Ga2PbBr6 (R3) (-4.5% biaxial strain in the (0001) plane) was studied in SevenNet-0+D3(BJ) (machine-learned potential), where its volume per atom equals 30.6 Å³ per atom. As measured, unstrained As2Se3 (P21/c) has a volume of 25.93 Å³/atom (diffraction). Within r2SCAN+D3(BJ), As2Se3 (P-3m1, No. 164) ((0001) in-plane biaxial strain of +0.8%) is found to have a volume per atom of 23.5 Å³ per atom. half-Heusler LiAlSn was studied in LDA, where its volume per atom equals 21.0 Å³ per atom. Sc2Ag2AlGa (Amm2, No. 38) was studied in r2SCAN+rVV10, where its volume per atom equals 18.3 Å³ per atom. Cu2SO (Fmmm, No. 69) was studied in MACE-MPA-0 (machine-learned potential), where its volume per atom equals 14.0 Å³ per atom. Co2AlGe2 (P-3m1) (-1% biaxial strain in the (0001) plane) was studied in LDA, where its volume per atom equals 12.8 Å³ per atom. Within r2SCAN+rVV10, Sr2P (R-3m, No. 166) is found to have a volume per atom of 42.1 Å³ per atom. POFCl2 (P2_1/c, No. 14) was studied in r2SCAN+D4, where its volume per atom equals 21.2 Å³ per atom. Within MACE-MPA-0 (machine-learned potential), CaZrCo2 (P4/mmm, No. 123) is found to have a volume per atom of 18.0 Å³ per atom. Within optB86b-vdW, K2AcScSe4 (P2/m, No. 10) is found to have a volume per atom of 30.0 Å³ per atom. Within HSEsol, MnNi3Ga2 (P-3m1, No. 164) ((0001) in-plane biaxial strain of +0.75%) (remark: doubtful) is found to have a volume per atom of 12.1 Å³ per atom. Nb4B2SnSe (P-6m2) was studied in LDA, where its volume per atom equals 15.2 Å³ per atom. Within LDA, MgZn4Te5 (I-4, No. 82) is found to have a volume per atom of 28.4 Å³ per atom. Sn4Cd2SeTe5 (P3m1, No. 156) was studied in PET-OMat-S (machine-learned potential), where its volume per atom equals 30.6 Å³ per atom. Lu2BiSbO6 (R3, No. 146) ((0001) in-plane biaxial strain of +1%) was studied in PET-MAD-S 1.6 (machine-learned potential), where its volume per atom equals 16.3 Å³ per atom. In experiments on unstrained Ba3V2O8 (R-3m), the volume is 15.70 Å³/atom (diffraction). Within PET-OMAD-S (machine-learned potential), Ba3V2O8 (R-3m) (+1.5% uniaxial strain along [1-100]) is found to have a volume per atom of 15.7 Å³ per atom. Within r2SCAN+D3(BJ), SbH (Ama2) is found to have a volume per atom of 20.4 Å³ per atom. Sn2Pb3Si3 (Cmm2, No. 35) was studied in GGA-PBEsol, where its volume per atom equals 30.6 Å³ per atom. Within r2SCAN+rVV10, CrAg5 (Cmmm, No. 65) is found to have a volume per atom of 16.8 Å³ per atom. Within HSE, Ba2GaBiO6 (Fm-3m, No. 225) is found to have a volume per atom of 13.7 Å³ per atom. In the lab, Ti2O3 (R-3c) shows a volume of 10.53 Å³/atom (diffraction). corundum-type Ti2O3 was studied in HSE, where its volume per atom equals 10.3 Å³ per atom. Within GGA-PBEsol, In4SiGe3P4 (Cm, No. 8) is found to have a volume per atom of 24.3 Å³ per atom. MnIr7 (Fm-3m, No. 225) was studied in MS0 (remark: not the ground state), where its volume per atom equals 13.6 Å³ per atom. In experiments on SiO2 (P3221), the volume is 13.03 Å³/atom (diffraction). SiO2 (C2, No. 5) was studied in non-SCC DFTB (tight binding), where its volume per atom equals 14.2 Å³ per atom.